Computed values

According to DD-RSH-CAM, Ge substituting for Te in 2H-WTe2 (P63/mmc) (1 in 16) has a calculated widest gap near the Fermi level of 0.696 eV and a calculated gap between filled and empty levels of 0.696 eV. Experiment gives WTe2 (1T' monolayer, Pmn21) a band gap of 0.06 eV (monolayer, film, ARPES).
At the r²SCAN level, a neutral Al vacancy (6-fold site) in Al2O3 (P63/mmc) (40-atom cell) shows a mean outward shift of the defect site's first shell of neighbours of 0.226 Å and a largest shift of a host atom of 0.239 Å.
At the r²SCAN level, InGa2AsSb2 (P3m1) shows a density of states within about 0.4 eV of the Fermi level of 0.064 states/eV per atom.
According to DD-r2SCANH, Zn2SnGeAs4 (I-4) has a calculated widest gap near the Fermi level of 0.874 eV and a calculated gap between filled and empty levels of 0.874 eV.
At the EAM (force field) level, Ni5Cu2Au2 (Immm) shows a transverse speed of sound in a polycrystal of 1.868 km/s and an elastic Debye temperature of 270.1 K.
According to vdW-DF-cx, AgAu3Sb (C2/c) has a volume of 18.6 Å³ per atom.
At the r2SCAN+D3(BJ)+SOC level, BaPtAuBiSb (P21/m) shows a density of states within about 0.2 eV of the Fermi level of 0.324 states/eV per atom.
At the r2SCAN+rVV10 level, Pt substituting for Si in Mg2SiO4 (Fd-3m) (1 in 8) shows a net spin moment of the cell of 2 μB and a largest spin moment on one atom of 0.960 μB.
According to GGA-PBEsol, Zn substituting for Tl in ThTl2Au2Te4 (C2/m) (1 in 8) has a substitution energy of 1.28 eV.
At the r²SCAN level, CsKLaBiSe4 (P2/m) shows an elastic Debye temperature of 195.9 K.
At the DFT-LDA level, Ta2Nb5V5 (P2/m) shows a density of states within about 0.4 eV of the Fermi level of 1.508 states/eV per atom.
At the r²SCAN level, a Ni substitutional on Al (3-fold site) in RhAl3 (P63/mmc) (1/24 substitution) shows a lattice constant a of 4.241 Å, a lattice constant c of 7.753 Å, a mean distance from the doped site to its 3 nearest neighbours of 2.549 Å and a change in volume per atom of -0.538 %.
According to r2SCAN+D3(BJ), the neutral Se vacancy (site 1 of 3) in Mo3VS5Se3 (Pm) (24-atom supercell, elemental reference states) has a defect formation energy of 2.96 eV.
At the r2SCAN+D3(BJ) level, a (100)-oriented IrGa2O6 surface (Pnnm) (9.0 Å thick film) shows a density of states within about 0.2 eV of the Fermi level of 0.522 states/eV per atom.
According to r2SCAN+SOC, a (100)-oriented MoIr2 surface (Pnma) (9.5 Å thick film) has a density of states within about 0.2 eV of the Fermi level of 0.853 states/eV per atom.
According to GGA-PBEsol, RhCoP (P4/nmm) (remark: without LO-TO splitting) has a top optical phonon of 490 cm⁻¹.